DFT results

When BaCN2 (tetragonal, I4/mcm) is measured, the highest zone-centre phonon is 1960 cm⁻¹ (powder, FT-IR). When BaCN2 [P63/mmc] (window: 120 400) is calculated with DFT (PBEsol), the strongest Raman line between 120 and 400 cm⁻¹ is 206 cm⁻¹, the scattering efficiency of the strongest Raman line between 120 and 400 cm⁻¹ is 1066.2 10⁻⁹ per cm and steradian, the scattering efficiency of all the Raman lines between 120 and 400 cm⁻¹, longitudinal ones aside is 1128.7 10⁻⁹ per cm and steradian, the share of the strongest Raman line between 120 and 400 cm⁻¹ in the spectrum's area is 84 % and the highest vibration at Γ, without the longitudinal shift is 2129 cm⁻¹.
When Sn2OF2 [C2/m] (window: 120 400) is calculated with DFT (r2SCAN), the strongest Raman line between 120 and 400 cm⁻¹ is 206 cm⁻¹, the scattering efficiency of the strongest Raman line between 120 and 400 cm⁻¹ is 343.9 10⁻⁹ per cm and steradian, the scattering efficiency of all the Raman lines between 120 and 400 cm⁻¹, longitudinal ones aside is 1067.4 10⁻⁹ per cm and steradian, the share of the strongest Raman line between 120 and 400 cm⁻¹ in the spectrum's area is 21 % and the highest vibration at Γ, without the longitudinal shift is 630 cm⁻¹.
We ran DFT (r2SCAN) on Rb2N3Br [I4/mcm] (remark: with a line 99% as strong at 162 cm⁻¹) and found that its strongest Raman line between 120 and 400 cm⁻¹ is 154 cm⁻¹.
When RbLaTiO4 [P4/nmm] is calculated with DFT (r2SCAN) (remark: with a line 86% as strong at 234 cm⁻¹), the strongest Raman line between 120 and 400 cm⁻¹ is 307 cm⁻¹.
We ran DFT (PBE) on TlGeBr3 [R-3] (window: 120 400) and found that its strongest Raman line between 120 and 400 cm⁻¹ is 185 cm⁻¹, its scattering efficiency of the strongest Raman line between 120 and 400 cm⁻¹ is 1042.1 10⁻⁹ per cm and steradian, its scattering efficiency of all the Raman lines between 120 and 400 cm⁻¹, longitudinal ones aside is 1574.9 10⁻⁹ per cm and steradian, its share of the strongest Raman line between 120 and 400 cm⁻¹ in the area of all above 50 cm⁻¹, longitudinal ones aside is 20 % and its highest vibration at Γ, without the longitudinal shift is 204 cm⁻¹.
We ran DFT (r2SCAN) on Ba4MoO12P2 [P-3m1] (window: 120 400) and found that its strongest Raman line between 120 and 400 cm⁻¹ is 304 cm⁻¹, its scattering efficiency of the strongest Raman line between 120 and 400 cm⁻¹ is 56.3 10⁻⁹ per cm and steradian, its scattering efficiency of all the Raman lines between 120 and 400 cm⁻¹, longitudinal ones aside is 125.6 10⁻⁹ per cm and steradian, its share of the strongest Raman line between 120 and 400 cm⁻¹ in the spectrum's area is 16 % and its highest vibration at Γ, without the longitudinal shift is 1113 cm⁻¹.